1. SrTiSn3 (P63/mmc): HSE06 (remark: doubtful: it includes the strain energy of another functional's geometry) E_form -0.42 eV/atom
2. copper germanium selenide (Cu2GeSe3) (Cmc2_1): vdW-DF-cx (remark: doubtful: it includes the strain energy of another functional's geometry) E_form -0.11 eV/atom; vs experimental value: Cu2GeSe3 (Cc): formation enthalpy -173.9 kJ/mol (powder, 298 K, EMF with a solid Cu+ electrolyte)
3. TaRhP (Pnma): r2SCAN E_form -0.86 eV/atom
4. HfTi2N (Cmmm): PBEsol E_form -1.11 eV/atom
5. Y2ZnAl (P4/mmm): SevenNet-l3i5 (machine-learned potential) E_form -0.41 eV/atom
6. WRhPtNi (I-4m2): HSE06 (remark: doubtful: it includes the strain energy of another functional's geometry) E_form -0.28 eV/atom
7. SnHfSe3 (P21/m), sheet, 1 layer: r2SCAN+rVV10 E_form -0.99 eV/atom
8. Hf3Ta3NbC7 (I4mm): PBEsol E_form -0.83 eV/atom
9. NpSi (Cmcm): r2SCAN E_form -0.27 eV/atom
10. TlAgSnFCl5 (Imm2): r2SCAN E_form -1.22 eV/atom
11. WPt5 (Cmmm): r2SCAN+SOC (remark: doubtful: it includes the strain energy of another functional's geometry) E_form -0.18 eV/atom
12. Ba3Zn2Sn4 (C2/m): BEEF-vdW (remark: doubtful: it includes the strain energy of another functional's geometry) E_form -0.54 eV/atom
13. In6As5Sb (P-4m2): WC E_form -0.17 eV/atom
14. Mo3Pd2N (P4132): HSE06 E_form -0.22 eV/atom
15. Ta4Mo3Ir (Pmmm): vdW-DF3-opt1 (remark: doubtful: it includes the strain energy of another functional's geometry) E_form -0.32 eV/atom
16. La3Fe2Sb3O14 (R-3m): r2SCAN E_form -2.42 eV/atom